Calculated properties

Q: What does PBEsol+SOC give for CoPd5 (space group R32) (-1% biaxial strain in the (0001) plane)?
A: The D(E) averaged from about 0.2 eV below to about 0.2 eV above E$_{F}$ is 1.356 states/eV per atom, the maximum spin magnetic moment on a single atom is 2.148 Bohr magnetons and the largest orbital moment magnitude on any atom is 0.117 Bohr magnetons.

Q: What does TASK give for monoclinic Cu$_{2}$CdSnO$_{4}$ (space group C2)?
A: The total magnetic moment per atom is 0.12 Bohr magnetons per atom.

Task: estimate the DFT (PBEsol) result for orthorhombic PZT 50/50 (Pb$_{2}$ZrTiO$_{6}$) (space group Pmm2) (-1.5% biaxial strain in the (001) plane).
Answer: lattice parameter along the a axis 3.952 Å, b lattice parameter 7.822 Å, length of lattice vector c 4.386 Å, crystallographic density D$_{x}$ 7.956 g/cc, mean NN distance 2.027 Å and shortest Zr nearest-neighbour distance 1.959 Å

Q: What does r2SCAN meta-GGA give for orthorhombic BaCa$_{2}$Al (space group Cmcm) (on the lattice of BaCa2Sn)?
A: The D(E) averaged from about 0.2 eV below to about 0.2 eV above E$_{F}$ is 1.026 states/eV per atom, the modulus of rigidity (Hill average) is 10.00 GPa, the E$_{VRH}$ is 25.68 GPa, the ν$_{H}$ is 0.285, the longitudinal sound velocity v$_{l}$ (polycrystalline) is 3.620 km/s and the speed of sound (shear waves, polycrystal) is 1.985 km/s.

Q: What does MACE-MPA-0 (machine-learned potential) give for monoclinic BaZrTiO$_{5}$ (space group C2/c)?
A: The min. optical phonon freq. at Γ (imag. as negative) is 54.35 cm-1.

Q: What does HSE06 hybrid DFT give for monoclinic SrWAs$_{3}$ (space group C2/m) (remark: doubtful: it includes the strain energy of another functional's geometry)?
A: The E$_{f}$ is -0.22 eV per atom.

Q: What does SevenNet-0 (machine-learned potential) give for trigonal Ba$_{3}$Nb$_{2}$ZrO$_{9}$ (space group P$\bar{3}$m1)?
A: The modulus of rigidity (Hill average) is 73.00 GPa, the E$_{VRH}$ is 189.1 GPa, the elastic stiffness c11 is 247.6 GPa, the elastic stiffness c12 is 102.7 GPa, the elastic stiffness c13 is 112.1 GPa and the elastic stiffness c33 is 237.1 GPa.

Q: What does LDA+U give for triclinic C$_{20}$H$_{8}$Br$_{2}$Mn$_{2}$O$_{8}$S$_{2}$ (space group P$\bar{1}$) (remark: doubtful)?
A: The electron effective mass is 3.61 m_e.

Task: estimate the r2SCAN meta-GGA result for SrPd2ZnAl (space group I-4m2).
Answer: D(E) averaged from about 0.2 eV below to about 0.2 eV above E$_{F}$ 0.409 states/eV per atom, modulus of rigidity (Hill average) 22.34 GPa, E$_{VRH}$ 61.20 GPa, elastic stiffness c11 109.6 GPa, elastic stiffness c12 47.24 GPa and elastic stiffness c13 72.92 GPa

Task: estimate the r²SCAN+D3(BJ) result for C2H4Sb4 (space group P21/c) (-2% biaxial strain in the (010) plane).
Answer: maximum distance from C to its first-shell neighbors 2.275 Å and lattice strain perpendicular to the (010) planes 1.364 %

Q: What does HSE06 hybrid DFT give for monoclinic AgCd$_{2}$GaSe$_{4}$ (space group Pm) (remark: doubtful: it includes the strain energy of another functional's geometry)?
A: The E$_{f}$ is -0.59 eV per atom.

Task: estimate the vdW-DF result for tetragonal LiCd$_{2}$InSe$_{4}$ (space group I$\bar{4}$2m).
Answer: directionally averaged hole effective mass (harmonic mean) 0.353 m_e

Task: estimate the HSE06 hybrid DFT result for a sheet of HfZrTi2Se8 (+1% uniaxial strain in its plane, at right angles to a shortest lattice vector, other dimensions held).
Answer: mean NN distance 2.587 Å, thickness d from the bottommost to the topmost atom 3.091 Å, shortest Ti nearest-neighbour distance 2.571 Å and maximum distance from Ti to its first-shell neighbors 2.575 Å

Q: What does DFT-LDA give for FeCo2Ni (space group I-4m2)?
A: The E$_{f}$ is 0.00 eV per atom.

Q: What does r2SCAN meta-GGA give for orthorhombic SrPtS$_{2}$O (space group Cmcm)?
A: The mean atomic volume is 19.8 Å³ per atom.

When CuMoO4 (P-1) is measured, the volume is 12.68 Å³/atom (diffraction).
Task: estimate the rVV10 result for monoclinic copper molybdate (CuMoO$_{4}$) (space group C2/c).
Answer: mean atomic volume 12.1 Å³ per atom